Calculated properties

formula, symmetry, case, functional, remark, result, lab value
K3TaNb2O9, Amm2, "neutral K vacancy (V_K) (site 1 of 2), periodic cell with 30 atoms", PBEsol, doubtful, net μ_spin per cell 0.199 μ_B; maximum spin magnetic moment on a single atom 0.019 μ_B, -
MgZn2O3, P3m1, "neutral Zn vacancy (V_Zn) (site 2 of 4), 36-atom supercell, elemental reference states", PBEsol, -, energy of formation 5.64 eV, -
cubic BAs, F-43m, "(110) surface, 20.4 Å film", HSE06@PBE, -, calculated energy band gap 1.07 eV, "BAs (cubic, F-43m): band gap = 2.1 eV (single crystal, (110) face, approximate, interior of cleaved surface, p-type, possible tip-induced band bending, scanning tunnelling spectroscopy)"
ScInN2, R-3m, "neutral N vacancy (V_N), biaxial ε_∥ = +1.6% in (0001) ({111} in cubic indices), 28 atoms/cell, μ_i from the pure elements", PET-OMat-S (machine-learned potential), -, energy of formation 2.26 eV, -
MoSiC2, P3m1, "B-for-Si substitution (B_Si) (site 2 of 2), on 1 of 8 sublattice sites", r2SCAN, -, cell length a 3.102 Å; cell length c 10.87 Å; average distance from the dopant site to its 4 nearest neighbors 1.772 Å; relative change in volume per atom -1.890 %, -
Al2NP, R3m, -, LDA, -, elastic constant C33 281.4 GPa; elastic constant C44 51.09 GPa; Poisson's ratio (Voigt–Reuss–Hill average) 0.313; Vickers hardness H_V from an empirical formula 7.590 GPa, -
tetragonal AISe(110), -, 13.1 Å thin film, MS2, -, calculated energy band gap 1.05 eV, bulk AgInSe2 (I-42d): band gap = 1.23 eV (approximate)
moly disulfide (MoS2), Cm, -, PET-MAD-S 1.6+D3(BJ) (machine-learned potential), -, atomic volume 17.8 Å³/atom, MoS2 (R3m): volume = 17.73 Å³/atom (diffraction)
Ni2GaAs(010), Pmc21, 5.8 Å thin film, PBE, -, ⟨d_NN⟩ 2.311 Å; distance between the top and bottom atomic planes of the slab 3.995 Å; minimum interatomic distance 2.251 Å, -
anhydrous lithium hydroxide (LiOH), P4/nmm, "nanosheet, number of layers: 1", LDA, -, ionization potential 5.28 eV, -
Bi3SbTe6, Cm, "neutral Te vacancy (site 2 of 6), 30-atom cell", PBE+D3(BJ), -, average outward relaxation of the first-neighbor shell around the defect -0.159 Å; maximum atomic displacement in the host lattice 0.377 Å, -
In4AlP5, R3m, -, PBE, -, atomic volume 25.3 Å³/atom, -
antiferrodistortive strontium titanium trioxide, -, "neutral Ti vacancy (V_Ti), periodic cell with 40 atoms", PBE, "doubtful: the moment doesn't fit the electron count, so bands are partly filled on this k-mesh", net μ_spin per cell 2.642 μ_B; maximum spin magnetic moment on a single atom 0.350 μ_B, -
zincblende copper monoiodide, -, -, r2SCAN, -, calculated E_g^dir 1.749 eV, band gap = 2.95 eV
AuGaO3(010), Cc, 18.8 Å thin film, HSE06@PBE, -, ionization potential 7.30 eV, -
W2SSe3, C2/m, "nanosheet, 2-layer-thick film", LDA, doubtful, conduction-band effective mass 0.75 m₀, -
Al3P2As(100), I-4m2, 5.9 Å thin film, HSE06@PBE, -, electron affinity (EA) 4.90 eV, -
Sc3Pb, I4/mmm, -, rVV10, doubtful: it includes the strain energy of another functional's geometry, formation energy from the elements -0.20 eV/atom, -
Hg3Zn3Se3Te2S, P31m, "Al substituting for Zn, 1 in 9", r2SCAN+SOC, doubtful: it includes the strain energy of another functional's geometry, ΔE_sub 0.52 eV, -
Cu3SbSe4(100), I-42m, 5.7 Å thin film, r2SCAN, -, density of states N(E) averaged over approximately E_F ± 0.2 eV 0.518 states/eV per atom, -
phenacite-type trigermanium tetranitride, -, "neutral N vacancy (V_N) (site 1 of 2), 28-atom host supercell, N-rich regime", PBE, -, energy of formation 2.55 eV, -
antifluorite Li2Se, Fm-3m, "(111) surface, 13.7 Å film", PBE0@PBE, -, electron affinity (EA) 0.81 eV, -
CuPt-ordered In2AsSb(11-20), R3m, 4.4 Å thin film, LDA, -, electron affinity (EA) 3.88 eV, -
Zn2SSe, Pmc21, "(010) surface, 6.8 Å film", PET-MAD-S 1.6 (machine-learned potential), -, surface energy 0.40 J/m², -
tetragonal zirconium(IV) oxide(100), -, 5.4 Å thin film, r2SCAN+rVV10, -, ionization potential 5.20 eV, -
Hf2Sn2Se3S5, Cm, -, HSEsol, "doubtful: the step to a band edge, which was taken from another method's bands, may not hold here", calculated energy band gap 0.00 eV, -
NbVO5, Cm, -, PBEsol, -, formation energy from the elements -2.48 eV/atom, -
Fe2CoAl(110), P4/mmm, 5.8 Å thin film, PBEsol, -, WF 4.72 eV, -
SiC4, R3m, "neutral C vacancy (V_C) (site 7 of 8), periodic cell with 40 atoms", rSCAN, doubtful, net μ_spin per cell 0.375 μ_B; maximum spin magnetic moment on a single atom 0.095 μ_B, -
Rh2Bi, Fm-3m, -, rev-vdW-DF2, -, density of states N(E) averaged over approximately E_F ± 0.4 eV 0.507 states/eV per atom, -
CsHClF(010), Ima2, 10.3 Å thin film, LAK, -, electron affinity (EA) 1.50 eV, -
příbramite (CuSbSe2), Pnma, "(010) surface, 8.1 Å film", PBEsol, -, calculated energy band gap 0.30 eV, bulk CuSbSe2 (Pnma): band gap = 1.09 eV